Computed values

GW (G0W0 from PBE) run on InAlP2 (P3m1) finished: calculated minimum direct energy gap = 2.162 eV; vs experiment: Al0.5In0.5P (alloy, F-43m): smallest direct gap = 2.61 eV (film, 6e+17 carriers per cm³, p-type cladding layer in laser structure, photoreflectance)
DFT-r2SCAN run on β-trisilicon tetranitride, (0001) in-plane biaxial strain of -1% finished: calculated minimum direct energy gap = 5.022 eV; vs experiment: unstrained Si3N4 (c (cubic), Fd-3m): band gap = 4.8 eV
HSE06@PBE run on Zn₂CdSe₃ (P3m1) finished: calculated minimum direct energy gap = 1.845 eV
HSE06+D3(BJ) run on cubic perovskite HgCsF₃, (001) in-plane biaxial strain of -1% finished: calculated minimum direct energy gap = 4.533 eV
PBE0@PBE run on KPbCl3 (Pm-3m) finished: calculated minimum direct energy gap = 3.461 eV
GW (G0W0 from PBEsol) run on wurtzite aluminium antimonide (P6₃mc) finished: calculated minimum direct energy gap = 1.556 eV; vs experiment: AlSb (F-43m): smallest direct gap = 2.3 eV (300 K)
HSE06@PBE run on Hf₂PbBaO₆ (Pmm2), uniaxial strain ∥ [001]: +0.8% finished: calculated minimum direct energy gap = 5.022 eV
HSE06+D3(BJ) run on stannous oxide (SnO) (Pmn2₁), uniaxial strain ∥ [001]: +2% finished: calculated minimum direct energy gap = 2.588 eV; vs experiment: unstrained SnO (P4/nmm): smallest direct gap = 2.27 eV
DFT-PBE run on AlScCu₂O₄ (P3̄m1) finished: calculated minimum direct energy gap = 2.274 eV
HSE06@PBE run on ZnCdC₄N₄S₄ (I4̄) finished: calculated minimum direct energy gap = 4.968 eV
GW (G0W0 from PBE) run on TiCdN₂ (R3̄m), (0001) in-plane biaxial strain of +1.6% finished: calculated minimum direct energy gap = 1.993 eV
DFT-r2SCAN run on rock-salt CsCl (Fm-3m), at 2 GPa finished: calculated minimum direct energy gap = 5.703 eV; vs experiment: CsCl (Pm-3m) at ambient pressure: band gap = 8.3 eV
DFT-r2SCAN run on barium calcium tantalate (Ba₃CaTa₂O₉) (P6₃/mmc) finished: calculated minimum direct energy gap = 4.171 eV
HSE06@PBE run on Al₃Si₆N₁₁ (P4bm) finished: calculated minimum direct energy gap = 2.471 eV
GW (G0W0 from PBE) run on cubic barium titanium oxide (Pm3̄m), -3% (111) biaxial strain, out-of-plane dimension fixed finished: calculated minimum direct energy gap = 3.120 eV; vs experiment: unstrained BaTiO3 (Pm-3m): band gap = 3.41 eV (thermal gap from high-temperature equilibrium conductivity (above 600 C), conductivity minimum vs PO2)
GFN1-xTB (tight binding) run on MoTiS₄ (P6̄m2), uniaxial strain ∥ [11̄00]: +0.75% (remark: doubtful: it relaxed to a cell whose proportions differ from the given one's by over 8%) finished: calculated minimum direct energy gap = 0.458 eV
HSE06@PBE run on ordered InSe₀.₅S₀.₅ (P6̄m2), (0001) in-plane biaxial strain of -1.6% finished: calculated minimum direct energy gap = 1.501 eV
DFT-HSE06 run on Sc₂H₃P₃O₉ (P6₃/m) finished: calculated minimum direct energy gap = 6.713 eV
GW (G0W0 from PBE) run on β-gallium monosulfide finished: calculated minimum direct energy gap = 2.688 eV; vs experiment: smallest direct gap = 3.05 eV (hexagonal)
TPSS run on NbVMoO8 (Cm) finished: calculated minimum direct energy gap = 1.675 eV
HSE06@PBE run on B1 muriate of potash finished: calculated minimum direct energy gap = 6.478 eV; vs experiment: band gap = 8.5 eV (NaCl type)
DFT-PBEsol run on germanium(II) chloride (GeCl₂) (P3̄m1) finished: calculated minimum direct energy gap = 2.496 eV
HSE06@PBE run on ordered Cd₀.₅Zn₀.₅S (P3m1), (0001) in-plane biaxial strain of +1.5% finished: calculated minimum direct energy gap = 2.224 eV
DFT-PBE run on VNbO₅ (Cm), under +2.25% shear between [010] and [100] finished: calculated minimum direct energy gap = 1.953 eV